r²SCAN predicts that NbGeH in P-6m2, no. 187 has a net magnetic moment μ of 0.0 Bohr magnetons per atom.
r2SCAN+rVV10, with independent particles gives PrRhIn4 in Pmma, no. 51 a 193 nm k value of the film of 2.16 and a 193 nm refractive index (RI) of the film of 1.01.
r2SCAN+rVV10 gives SnSi2S6 in C2/c, no. 15 a heat of formation of -0.6 eV atom⁻¹.
r²SCAN predicts that Al2GeTe in I-42d, no. 122 has an a-axis lattice thermal conductivity at room temperature (r2SCAN, phonon BTE) of 22.80 W/(m·K), a κph(300 K) parallel to b from the Peierls–Boltzmann equation at the r²SCAN level of 22.80 W/(m·K), a c-axis phonon thermal conductivity κph at room temperature (Boltzmann transport equation, r²SCAN meta-GGA) of 21.46 W/(m·K), a phonon mean free path at 50% cumulative lattice thermal conductivity at room temperature (BTE, r2SCAN) of 362.3 nm, a lattice contribution to the thermal conductivity at room temperature (directional average, single isotope per element, r2SCAN + BTE) of 23.59 W/(m·K) and a four-phonon contribution to the total scattering rate of heat-carrying phonons at room temperature (BTE, r2SCAN) of 9.0 %.
strained cells' levels (r2SCAN, without spin-orbit coupling) gives Cu2GaAlTe4 in I-4, no. 82 a deformation potential E_def of the valence band of 1.9 eV.
r²SCAN gives ZrFe3 in Pm-3m, no. 221 a crystal density of 7.64 g/cm3, an E_hull (compound itself excluded from the hull) of 337 meV atom⁻¹, a cohesive energy of 4.74 eV atom⁻¹ and a DOS(EF) of 1.25 per eV per atom.
r²SCAN gives LaRu2P2 in I4/mmm a heat of formation of -1.2 eV atom⁻¹.
r²SCAN predicts that AgRhTe4 in P2/m, no. 10 has a K0 of 36 GPa.
HSE gives cubic perovskite PbHfO3 a calculated Eg^dir of 3.50 eV. In experiments on PbHfO3 (perovskite, Pbam), the band gap is 3.4 eV (optical measurement).
r2SCAN+rVV10 predicts that the (30-1) surface of Al2SnCl8 in C2/c has an E_surf of 0.1 J m⁻².
Boltzmann equation in the hybrid HSE06, with Cu's mass set to 107.9 predicts that CuGa5Se8 in P-42m, no. 111 (temperature: 300, mass of: Cu, mass: 107.9) has a HSE06 Boltzmann-transport mean phonon thermal conductivity at room temperature with mass substitution on one element of 4.89 W/(m·K), a largest principal value of the HSE06 BTE lattice thermal conductivity tensor at room temperature after mass substitution on one element of 5.68 W/(m·K), a HSE06 Boltzmann-transport lattice thermal conductivity κl along the poorest-conducting direction at room temperature after mass substitution on one element of 3.30 W/(m·K), a phonon thermal conductivity anisotropy (highest/lowest direction) at room temperature from the Boltzmann equation in HSE06, with mass substitution on one element of 1.72, a mean lattice thermal conductivity κl at room temperature from HSE06 Boltzmann transport, with all elements monoisotopic and one assigned a different mass of 4.98 W/(m·K) and an average phonon linewidth-to-frequency ratio at room temperature from the HSE06 Boltzmann transport equation with the mass of one element altered of 1.13 %.
r²SCAN gives ThGeO4 in I41/amd a mean atomic volume of 14 Å³/atom. In the lab, ThGeO4 (I41/amd) shows a volume of 14.24 Å³/atom (diffraction).
HSE gives TlCuHfSe3 in Cmcm, no. 63 a net magnetic moment μ of 0.0 Bohr magnetons per atom.
HSE gives SrCaSn in Pnma a calculated Eg^dir of 0.64 eV.
r²SCAN predicts that ScFe2 in Fd-3m has a calculated energy gap of 0.0 eV.
Boltzmann equation in the hybrid HSE06+D3 predicts that Ge2Se3 in R-3m, no. 166 (remark: without scattering by electrons; metallic, and in good metals electrons carry most of the heat; the lattice part leaves out scattering by electrons, so may be too high) has a κL,max/κL,min at room temperature (HSE06, BTE) of 4.61, a κL along the lowest-κ direction at room temperature (HSE06, BTE) of 0.95 W/(m·K), an average lattice thermal conductivity at room temperature from the Boltzmann transport equation (HSE06) of 3.24 W/(m·K) and a κl,avg (HSE06, T = 300 K, grain size 20 nm) of 2 W/(m·K).